Computed values

Calculations on Ru$_{2}$NiAl$_{3}$ in Pmmm (under uniaxial strain of +2.25% in the [100] direction) with GGA-PBEsol yield a theoretical VBM–CBM gap of 0.00 eV.

Calculations on MgGeTi2O6 in R3 (+1.5% biaxial strain in the (11-20) plane) with GGA-PBEsol (remark: doubtful) yield a harmonic mean of the directional hole effective masses of 5.438 m0.

Calculations on Sc$_{2}$TiN$_{2}$O$_{2}$ in P$\bar{6}$m2 with GGA-PBEsol yield a harmonic mean of the directional hole effective masses of 0.413 m0.

Calculations on ScGe$_{2}$GaTe$_{5}$ in P3m1 with GGA-PBE (remark: doubtful: it includes the strain energy of another functional's geometry) yield a formation enthalpy of -0.41 eV atom⁻¹.

With PET-MAD-S 1.6 (machine-learned potential), we obtain for HfTaAlC in P-3m1 (+1.2% uniaxial strain along [0001]) a V/N of 15.4 Å³/atom.

With SCAN, we obtain for Au2AlSn in P-6m2 (-2.25% uniaxial strain along [0001], other dimensions held) a N(E) within ~0.2 eV of E$_{F}$ of 0.266 states/eV per atom, an avg. Fermi velocity v$_{F}$ of 11.52 10⁵ m/s, a strain-induced change in total energy of 7.133 meV/atom and a uniaxial stress (tension positive) of -4.885 GPa.

Calculations on Ba3ZrPb2O9 in P-3m1 with GGA-PBE (remark: doubtful: it includes the strain energy of another functional's geometry) yield a formation enthalpy of -2.21 eV atom⁻¹.

With r²SCAN, we obtain for RuAl2 in Fddd (+1% uniaxial strain along [100]) a lattice constant a of 4.751 Å, a b-axis lattice constant of 7.965 Å, a c of 8.761 Å, a density of 6.212 g/cm^3, an avg. NN distance r$_{NN}$ of 2.569 Å and a shortest Ru nearest-neighbour distance of 2.569 Å. Measurements on RuAl2 (Fddd) find a = 4.715 Å (on the paper's own axes). Measurements on unstrained RuAl2 (Fddd) find a density of 6.206 g/cm³ (X-ray).